WSiC2 [P63mc] by DFT (PBE) → near-Fermi-level density of states (DOS, window half-width ≈ 0.4 eV) 0.449 states/eV per atom
In3PAs2 [C2221], (110) surface, 11.4 Å film by DFT (PBEsol) → electron affinity (EA) 4.00 eV
MoGeSi [I4mm] by DFT (PBEsol) → stiffness matrix element C33 435.3 GPa, stiffness matrix element C44 182.7 GPa
tetrataenite (NiFe) by MEAM (force field) → cell volume per atom 11.5 Å³ per atom; vs experiment: volume 11.49 Å³/atom (diffraction)
intermetallic La2Sn [P63/mmc] by PET-MAD-S 1.6 (machine-learned potential) → cell volume per atom 31.5 Å³ per atom
silver indium telluride [R3m], neutral V_Te center (next to 3 Ag and 1 In), 28-atom cell, from the pure elements by PET-OMAD-S (machine-learned potential) → E_f 1.07 eV
hafnium silicate [I41md] by DFT (PBEsol) → heat of formation -3.07 eV per atom; vs experiment: HfSiO4 (hafnon (zircon structure), I41/amd): formation enthalpy -2050.6 kJ/mol (298 K, drop solution calorimetry)
HfTiZr2O8 (hafnium titanium zirconium oxide) [C222], neutral Ti_i center, 36-atom cell, from the pure elements by DFT (r2SCAN) (remark: doubtful: it includes the strain energy of another functional's geometry) → E_f 1.49 eV